TiGeN₂O (#9); r²SCAN; static k value 8.8
Hf2Mn3Ga (R-3m), +1% biaxial strain in the (0001) plane; PET-OMat-S (machine-learned potential); wavenumber of the lowest-lying optical phonon at the Brillouin zone centre (negative if imaginary) 115.5 cm-1
Li2O (Fm-3m), +4.5% uniaxial strain along [001], other dimensions held; DSH; calculated band gap 8.75 eV; vs measured: unstrained Li2O (Fm-3m): band gap 8.0 eV
MgTlSbCl₆ (#149); rVV10+SOC (remark: doubtful: it relaxed to a cell whose proportions differ from the given one's by over 8%); Debye temperature from elastic wave velocities 146.9 K
CaB₂SiS₆ (#1); MACE-MPA-0 (machine-learned potential) (remark: without LO-TO splitting); highest-frequency Γ mode without LO–TO splitting 654 cm-1
ordered HgS₀.₅Se₀.₂₅Te₀.₂₅ (#115); HSE; calculated band gap 0.00 eV
Cd3HgS4 (P-43m); PET-OMat-S (machine-learned potential); heat of formation -0.51 eV/atom
NaLiCdO₂ (#156), +3% biaxial strain in the (11-20) plane; r2SCAN+D4 (remark: without LO-TO splitting); highest-frequency Γ mode without LO–TO splitting 498 cm-1